| crystal | space group | case | theory | calculated minimum vertical band gap [eV] | experimental value |
|---|---|---|---|---|---|
| Al3InP4 | P-43m, no. 215 | +1% uniaxial strain along [001], other dimensions held | PBE+D3(BJ) | 1.719 | - |
| Ruddlesden-Popper strontium orthostannate | I4/mmm, no. 139 | -0.75% biaxial strain in the (001) plane | HSE06@PBE | 4.601 | unstrained Sr2SnO4 (Cmce): optical gap 4.6 eV (roughly, at an unstated temperature, by optical absorption) |
| Nb2O10TaV | Pm, no. 6 | -2% uniaxial strain along [010] | HSEsol | 3.307 | - |
| C8Si7Sn | P3m1, no. 156 | - | HSE06@PBE | 3.552 | - |
| Sn4Se3S5 | Cm | - | LDA | 0.890 | SnS1.25Se0.75 (alloy, P-3m1): optical gap 1.71 eV (300 K, piezoreflectance) |
| BN2Sc | Cm, no. 8 | - | rev-vdW-DF2 | 0.488 | - |
| CdTe4Zn3 | P3m1, no. 156 | +0.5% uniaxial strain along [0001] | PBE0 | 2.309 | - |
| Sr2BiTaO6 | Pmm2 | - | HSE06@PBE | 3.306 | - |
| cotunnite strontium fluoride | - | - | HSE06@PBE | 9.529 | - |
| CoNbPb | F-43m, no. 216 | +3% biaxial strain in the (110) plane | GW (G0W0@PBE) | 1.454 | - |
| Cl4MgZn | P-4m2, no. 115 | +2% uniaxial strain along [110] | HSE06@PBE | 5.599 | - |
| BrCl4Na5 | I4/mmm, no. 139 | on the lattice of Ag5Cl4Br | PBEsol0 | 7.011 | - |
| ZrS2 (zirconium(IV) sulfide) | P-3m1, no. 164 | -0.5% biaxial strain in the (0001) plane | LDA | 1.336 | - |
| diamond (carbon) | - | - | GW (G0W0@PBE) | 7.321 | smallest direct gap 7.3 eV (ultraviolet reflectance with Kramers-Kronig analysis) |
| beta-gallium(III) nitride | - | +1% uniaxial strain along [111] | mBJ | 2.855 | unstrained GaN (zincblende, F-43m): band gap 3.3 eV (0 K, direct) |
| Ga2InO6Sc | R3, no. 146 | -1% uniaxial strain along [1-100] | LDA | 2.906 | - |
| rhombohedral Al4C3 | R-3m | +3% biaxial strain in the (0001) plane, other dimensions held | WC | 1.895 | - |
| Cd2HgS2Se | Imm2, no. 44 | - | PBE | 0.351 | - |
| Br3Li6N | Fm-3m, no. 225 | - | PBE | 2.335 | - |
| O4SiSn | P2_1, no. 4 | - | LAK | 3.144 | - |
| HfO6PbSr2 | Fm-3m, no. 225 | - | GW (G0W0@PBE) | 3.731 | - |
| In5PAs4 | Cm | -3% biaxial strain in the (001) plane | HSEsol | 0.513 | - |
| PtSe4Zr | P2/m, no. 10 | +3% uniaxial strain along [100] | PBE0 | 1.502 | - |
| CGeRb4S2Si2 | Cm, no. 8 | +0.8% uniaxial strain along [100] | GLLB-SC | 2.674 | - |
| InN4Sc3 | Cmmm, no. 65 | - | PBEsol | 0.729 | - |
| beta-silicon nitride | - | - | HSE06@PBE | 5.952 | Si3N4 (c (cubic), Fd-3m): band gap 4.8 eV |
| AlGa2InO6 | R3, no. 146 | - | HSE06 | 4.665 | - |
| β-pearl ash | C2/c, no. 15 | - | PBEsol | 3.926 | - |
| h-boron nitride | - | - | PBE | 3.548 | BN (hexagonal (h-BN), P63/mmc): smallest direct gap 6.4 eV (film, 300 K, photocurrent spectroscopy) |
| AlN2Sc | R3m, no. 160 | +1.5% biaxial strain in the (10-10) plane | WC | 3.105 | - |
| AlInLi2Te4 | I-4, no. 82 | - | r2SCAN | 2.336 | - |
| Nb2O5 (niobia) | Pmm2, no. 25 | - | PBEsol | 2.107 | Nb2O5 (orthorhombic, Pbam): band gap 3.5 eV |